LiC3H2N7·H2O (P-1): calculated and measured properties

Volume. Calculations give 9.61 Å³/atom with r2SCAN+rVV10. Experiment gives 9.96 Å³/atom (150 K, diffraction).